Calculated properties

| Compound | Symmetry | Method | Result | lab value |
|---|---|---|---|---|
| Ba3 O13 V4 | C2/c | r2SCAN meta-GGA | static dielectric constant 9.7 | static permittivity 9.6 (polycrystal, microwave dielectric measurement) |
| ZnCr2O4 | Fd-3m | r²SCAN+D4 | μ_spin(Cr) 2.40 Bohr magnetons | - |
| wakefieldite-(Nd) (neodymium orthovanadate) | - | revTPSS | lattice constant a 7.386 Å; unit-cell edge length c 6.430 Å | a = 7.329, c = 6.436 Å (zircon) |
| calcium ferrite-type strontium indium oxide | - | r2SCAN meta-GGA | lattice constant a 9.847 Å; unit-cell edge length c 11.525 Å | a = 9.809, b = 3.265, c = 11.449 Å (diffraction, on the paper's own axes) |